How well do first-principles methods describe C8H2O3Cl2 (C2/c)?

Volume: lab: 13.32 Å³/atom (297 K, diffraction) | calculated: r²SCAN+rVV10 12.31 Å³/atom